According to PBEsol+SOC, Bi2FeAlO6 (space group P4/mmm) has a magnetization M of 0.15 μB per atom.
At the EAM (force field) level, Ni1 Ta3 (space group Pm-3n) shows a bulk modulus K of 139 GPa.
According to r²SCAN, Au2 Ba4 C1 N1 Rh2 (space group I4/mmm) has a V/N of 25.5 Å^3/atom.
According to SCAN+rVV10, Al1 La1 Se2 (space group Cm) has an optical transition energy (median) of 3.281 eV.
At the PET-OMat-S (machine-learned potential) level, GeSi4C (space group Imm2) (+0.8% uniaxial strain along [010]) shows a ΔE vs. the undeformed cell of 0.611 meV/atom and a stress along the uniaxial loading direction (positive for tension) of 1.487 GPa.
At the LDA level, C2 Nb1 Si1 (space group R3m) (on the lattice of TiSiC2) shows a mean density of states in a window of roughly ±0.2 eV centred on E$_F$ of 0.430 states/eV per atom and a Fermi velocity averaged over the Fermi surface of 3.526 10⁵ m/s.
At the PBEsol level, Bi1 I6 In1 K2 (space group R3) shows a Debye temperature from elastic constants of 92.19 K.
According to MS2, Ag2 As1 Cs4 P1 (space group Amm2) (+0.8% biaxial strain in the (100) plane) has a calculated energy gap of 1.22 eV.
At the PBEsol level, Hf2 Hg3 Rh1 (space group P4mm) shows a reflectance R at λ = 589 nm of 51.10 %, an Im(ñ) at 589 nm of 2.915 and a n at 193 nm of 1.060.
At the HSE06 level, Al1 Ga1 In5 N7 (space group R3m) shows a calculated energy gap of 1.66 eV.
According to r²SCAN, Pt1 S8 W2 Zr1 (space group P3m1) has a mean density of states in a window of roughly ±0.4 eV centred on E$_F$ of 0.259 states/eV per atom.
At the PBEsol level, ordered Sn$_{0.4}$Ge$_{0.6}$Te (space group Immm) shows a V/N of 27.9 Å^3/atom.
At the PBEsol+DMFT level, Sn2V2STe7 (space group P3m1) shows a calculated energy gap of 0.00 eV.
At the r²SCAN level, F6 Mn1 Ni1 (space group R-3) shows a formation enthalpy of -2.53 eV atom⁻¹.
In experiments on KNbO3 (Amm2), the volume is 12.94 Å³/atom (diffraction). According to AM05, potassium metaniobate (KNbO$_3$) (space group Amm2) has a V/N of 12.9 Å^3/atom.
At the rev-vdW-DF2 level, diphosphorus trisulfide (P$_2$S$_3$) (space group Pnma) shows a m$_e$* of 0.35 m_0.